Computed values

## ordered Ga0.2Al0.8Sb in I-4, No. 82
r²SCAN+rVV10 results
calculated band gap: 1.35 eV
expt.: Ga0.2Al0.8Sb (alloy, F-43m): band gap = 1.49 eV (300 K, cast ingot, p-type 8.6e17 to 2.8e18 cm-3, optical)

## Lu3O12Sb5 in I-43m, No. 217
G0W0 with spin-orbit coupling results
calculated band gap: 4.88 eV

## Ag2BaSe4Si in I-42m, No. 121
HSE results
calculated band gap: 1.20 eV
expt.: band gap = 1.83 eV (tetragonal)

## TlNbB2O6 in Pna21
DD-r²SCANH with spin-orbit coupling results
calculated band gap: 5.83 eV

## AgBSe2 in I-42d
HSE results
calculated band gap: 2.56 eV

## ordered LiIn0.5Al0.5Te2 in I-4, No. 82
DD-r²SCANH with spin-orbit coupling results
calculated band gap: 2.75 eV

## CoSbS in P213
HSE results
calculated band gap: 1.40 eV
expt.: CoSbS (Pbca): band gap = 0.69 eV (polycrystal, Arrhenius slope of the intrinsic resistivity above 700 K)

## GeSeS in P21/c
HSE results
calculated band gap: 2.69 eV

## Ge12LaPt4 in Im-3, No. 204
r²SCAN results
calculated band gap: 0.00 eV
expt.: band gap = 0 eV (a metal, no gap)

## defect chalcopyrite cadmium gallium telluride in I-4, No. 82
HSE results
calculated band gap: 2.02 eV

## Ca2PbSi3O9 in P-1
r²SCAN results
calculated band gap: 4.95 eV

## KZn4SbO7 in P63mc
HSE results
calculated band gap: 2.88 eV

## Mg4S6Si in Cc, No. 9
HSE results
calculated band gap: 3.82 eV

## BiInS4 in P2/m, No. 10
HSE results
calculated band gap: 0.08 eV

## O2Sn3Sr7 in Cmmm, No. 65
r²SCAN results
calculated band gap: 0.00 eV

## double perovskite Ca2InO6Ta
HSE results
calculated band gap: 5.69 eV

## RbCO2N4 in C2/c
HSE results
calculated band gap: 2.71 eV

## ordered MgSnAs1.5P0.5 in C2, No. 5
HSE results
calculated band gap: 1.49 eV

## gallium(II) oxide (GaO) in Imm2, No. 44
DD-RSH-CAM with spin-orbit coupling results
calculated band gap: 4.01 eV

## O6TeY2 in P212121, No. 19
DD-RSH-CAM with spin-orbit coupling results
calculated band gap: 6.92 eV

## Ba5Ga6O14 in Cmc21, No. 36
HSE results
calculated band gap: 4.62 eV

## GeSe6Si2 in C2/c, No. 15
HSE results
calculated band gap: 2.08 eV

## O2Te4V3 in C2/m, No. 12
r²SCAN results
calculated band gap: 0.00 eV

## ordered Ga0.75Al0.25P in I-42m, No. 121
HSE results
calculated band gap: 2.27 eV

## ordered Sr0.75Ca0.25O in Pm-3m, No. 221
HSE results
calculated band gap: 4.86 eV

## O9P2Sn2 in C2/m, No. 12
DD-r²SCANH with spin-orbit coupling results
calculated band gap: 6.41 eV

## Ca12MgZn5 in Immm
r²SCAN results
calculated band gap: 0.00 eV

## tetragonal barium yttrium tantalate
HSE results
calculated band gap: 5.11 eV
expt.: Ba2YTaO6 (Fm-3m): band gap = 4.6 eV (powder, diffuse reflectance)

## NaNdO2 in I41/amd, No. 141
HSE results
remark: 4f levels left out
calculated band gap: 4.95 eV

## sulvanite-type copper tantalum telluride
HSE results
calculated band gap: 1.79 eV

## Pb4S5Sn in I4/mmm, No. 139
HSE results
calculated band gap: 0.44 eV
expt.: Pb0.8Sn0.2S (alloy, Pnma): band gap = 1.22 eV (295 K, diffuse reflectance)

## Ca3SnTe4 in R-3m
HSE results
calculated band gap: 1.92 eV